[Stillinger-Weber (force field)] HgZnSeTe [R3m], biaxial ε∥ = +2.4%, (0001) plane: strain energy = 8.799 meV atom⁻¹, mean in-plane normal stress in the tension-positive convention = 2.089 GPa
[rev-vdW-DF2] Sn7CuO8 [Cm]: net magnetization = 0.1 μ_B/atom
[PBE] HfNbCN [P3m1]: mean density of states in a window of roughly ±0.2 eV centred on EF = 0.175 states/eV per atom, mean magnitude of the group velocity on the Fermi surface = 4.671 10⁵ m/s, Drude plasma energy ħω_p averaged over directions = 3.237 eV, basal-plane Drude plasma energy ħω_p = 2.684 eV, intraband plasma frequency ωp (E ∥ c) = 4.128 eV, directionally averaged resistivity–mean free path product = 26.69 10⁻¹⁶ Ω m²
[r2SCAN+D3(BJ)] InTe [R3m]: calculated min. direct gap = 0.603 eV [measured: InTe (tetragonal TlSe-type, I4/mcm): band gap = 0.4 eV (77 K, scanning tunnelling spectroscopy)]